spinel In2MnO4 (biaxially strained by +1.5% in the (001) plane, cell otherwise fixed) was studied in AM05+U, where its net moment equals 0.00 μB/atom.
Sn3S2Se4 [C2/m] (+0.5% biaxial strain in the (100) plane) was studied in PBE0@PBE, where its calculated band gap equals 1.88 eV.
Li2Br3 [R-3c] (at 6 GPa) was studied in PBEsol, where its change in volume equals -15.51 %.
Within PET-OMat-S (machine-learned potential), CMoSiZr [#160] is found to have a lowest optical phonon at the zone centre (negative if imaginary) of 150.2 cm⁻¹.
When BiOCl (P4/nmm) at ambient pressure is measured, the volume is 18.49 Å³/atom (293 K, diffraction). tetragonal bismuth(III) oxychloride (at 8 GPa) was studied in r2SCAN+D3(BJ), where its volume equals 16.8 Å³/atom.
ordered Zr0.5Ti0.5O2 [#18] (-1.5% isotropic strain within the (010) plane) was studied in PBE, where its volume equals 11.4 Å³/atom.
Within rev-vdW-DF2, H12N6NiO4 [#12] (uniaxial [010] strain of +2.4%) is found to have a largest spin moment on one atom of 1.449 μB, an energy relative to the unstrained cell of 0.150 meV/atom and a uniaxial stress, positive in tension of 0.687 GPa.
Measurements on ZrO2 (Fm-3m) at ambient pressure find a volume of 11.34 Å³/atom (diffraction). Within PBEsol, fluorite zirconium(IV) oxide (at 16 GPa) is found to have a volume of 10.2 Å³/atom.